Computed values

Zn2AuPd4Hf (R-3m) was studied in r2SCAN+SOC, where its density of states N(E) averaged over approximately EF ± 0.2 eV equals 0.470 states/eV per atom. Within r²SCAN, V (Im-3m) (+0.5% biaxial strain in the (110) plane) is found to have a density of states N(E) averaged over approximately EF ± 0.2 eV of 1.665 states/eV per atom, a Fermi-surface average of vF of 4.118 10⁵ m/s, a ΔE vs. the undeformed cell of 0.295 meV atom⁻¹ and an avg. in-plane stress (+ = tension) of 0.717 GPa. Within PBEsol, Ag2Ni3Sn2 (Cm) (-4.5% biaxial strain in the (010) plane) is found to have a density of states N(E) averaged over approximately EF ± 0.2 eV of 0.569 states/eV per atom, a ΔE vs. the undeformed cell of 36.69 meV atom⁻¹ and an avg. in-plane stress (+ = tension) of -8.910 GPa. Within revPBE, Ag (Fm-3m) is found to have a density of states N(E) averaged over approximately EF ± 0.2 eV of 0.261 states/eV per atom, a Fermi-surface average of vF of 14.28 10⁵ m/s, an intraband plasma frequency ωp (isotropic average) of 9.236 eV and a direction-averaged resistivity scaling figure of merit (ρ0λ) of 8.361 10⁻¹⁶ Ω m². Experimentally, it has a plasma energy of 8.9 eV (Drude fit to optical data). Within LDA, MoNbN2 (P-3m1) (ε_biax = +1.6% in the (0001) plane) is found to have a density of states N(E) averaged over approximately EF ± 0.2 eV of 0.417 states/eV per atom and a Fermi-surface average of vF of 5.611 10⁵ m/s. Within GFN1-xTB (tight binding), Si7C (P-43m) (ε_biax = -4.5% in the (001) plane) is found to have a density of states N(E) averaged over approximately EF ± 0.2 eV of 0.265 states/eV per atom, a ΔE vs. the undeformed cell of 38.90 meV atom⁻¹ and an avg. in-plane stress (+ = tension) of -7.098 GPa. Within PBE+D3(BJ), rock-salt SnSb (Fm-3m) is found to have a density of states N(E) averaged over approximately EF ± 0.2 eV of 0.431 states/eV per atom and a Fermi-surface average of vF of 13.66 10⁵ m/s. Within PBE, Sr2RuNbO6 (P4/mmm) (-1% uniaxial strain along [001]) is found to have a density of states N(E) averaged over approximately EF ± 0.2 eV of 0.267 states/eV per atom, a spin polarisation of the electronic states near the Fermi level of 9.43 % and a largest atomic spin magnetic moment of 0.268 Bohr magnetons.